With r2SCAN, we obtain for Cu2GdI5 (C2, no. 5) a magnetic moment of 0.88 μB per atom.
With r2SCAN, we obtain for Co2KS2 (I4/mmm, no. 139) a volume that the moments add of 9.54 % and a magnetic deformation of 1.90 %.
With r2SCAN, we obtain for Be11C4N2 (P-4m2, no. 115) a magnetic moment of 0.00 μB per atom.
Calculations on HoLuSc2O6 (Amm2) with optB86b-vdW (remark: 4f moments left out) yield a magnetic moment of 0.00 μB per atom.
Calculations on Cu3Mo2O9 (Pnma, no. 62) with r2SCAN yield a density of 4.58 g/cm³, an energy above competing phases of 11 meV/atom and a cohesive energy of 4.98 eV/atom.
Calculations on kieserite-type CoSO4·H2O with r2SCAN+rVV10 yield a largest atomic moment of 2.58 μB, a magnetisation of 0.00 T and a lead of parallel spins over the best other order of -10 meV per magnetic atom.
With r2SCAN, we obtain for FHfN (P4/nmm, no. 129) a density of 11.65 g/cm³ and an energy above competing phases of 171 meV/atom.
With r2SCAN, we obtain for Na3Fe2N4 (P-1) a formation energy of -0.09 eV per atom.
Calculations on ScSbO4 (I-4m2) with HSE06 yield a magnetic moment of 0.00 μB per atom.
Calculations on BFeO4Pb (Pnma, no. 62) with r2SCAN yield a volume of 12.6 Å³ per atom. In experiments on BFeO4Pb (Pnma), the volume is 12.43 Å³/atom (diffraction).
Calculations on Zr3N3SCl (R-3m) with HSE06 yield a calculated least direct gap of 2.74 eV.
Calculations on CoO3Ra (P6_3/mmc, no. 194) with r2SCAN+U yield a formation energy of -1.90 eV per atom.
Calculations on MnNbP (P-62m, no. 189) with r2SCAN yield a magnetisation with spins free to turn of 0.00 T and a lead of the lowest order, collinear or not, over parallel spins of 223 meV per magnetic atom.
Calculations on KLiNi2O4 (C2/m, no. 12) (double counting: following, kelvin: 600) with PBEsol+DMFT at 600 K yield a magnetic ions' share of the states at the poorer edge of that gap of 48 %.
Calculations on aluminum arsenate (Pbcn, no. 60) with r2SCAN yield a bulk modulus of 251 GPa. In the lab, AlAsO4 (low-quartz type, P3121) shows a bulk modulus of 36 GPa (single crystal, single-crystal X-ray diffraction in diamond-anvil cell).
Calculations on CoPdF6 (R-3) with r2SCAN+U yield a volume of 12.1 Å³ per atom.
With HSE06, we obtain for Pd5Br2Cl8 (C2/m) a calculated band gap of 2.00 eV.
Calculations on NSiTh3 (Pnma, no. 62) with r2SCAN yield a magnetic moment of 0.00 μB per atom.
Calculations on RhAsS (P213) with QSGW yield a least direct gap by QSGW of 2.15 eV.
With r2SCAN, we obtain for F6LiNaSi (P-31c, no. 163) a calculated band gap of 8.92 eV.
With r2SCAN, we obtain for C14 Mg2Y (P6_3/mmc, no. 194) a volume of 26.1 Å³ per atom. Measurements on it find a volume of 25.47 Å³/atom (diffraction).
Calculations on CeIrSi (Pnma, no. 62) with r2SCAN yield a magnetic moment of 0.00 μB per atom.
Calculations on B2Cr3O8 (P-1, no. 2) with PBE yield a largest atomic moment of 1.98 μB, a magnetisation of 0.00 T and a lead of parallel spins over the best other order of -48 meV per magnetic atom.
Calculations on Zr4NiPd (I422) with r2SCAN yield a density of 7.62 g/cm³, an energy above competing phases of 16 meV/atom, a cohesive energy of 5.63 eV/atom and a states at Fermi level of 1.01 per eV per atom.
With PBE, we obtain for MnPt2Sn2Ta (I-42d, no. 122) a formation energy of -0.39 eV per atom.
Calculations on matlockite-type bismuth oxychloride with optB86b-vdW yield a density of 7.68 g/cm³ and an energy above competing phases of -123 meV/atom. In the lab, it shows a density of 7.72 g/cm³ (tetragonal, 298 K).
Calculations on CrGaPt6 (Fm-3m, no. 225) with PBE yield a magnetic moment of 0.32 μB per atom.
Calculations on Cu2KSe4Ta (Ama2, no. 40) with r2SCAN yield an electronic permittivity by r2SCAN of 5.57.
Calculations on Ac2MnO4 (I4/mmm, no. 139) with r2SCAN+rVV10 yield a largest atomic moment of 3.96 μB, a magnetisation of 0.00 T and a lead of parallel spins over the best other order of -18 meV per magnetic atom.
Calculations on O4Pb5S (Pmmn, no. 59) with HSE06 yield a calculated least direct gap of 2.03 eV.
Calculations on AlLi3 (Cmcm, no. 63) (ISPIN = 1) with PBE yield a volume of 16.9 Å³ per atom.
With PBE, we obtain for Hf2InPd2 (P4_2/mnm, no. 136) a calculated band gap of 0.00 eV.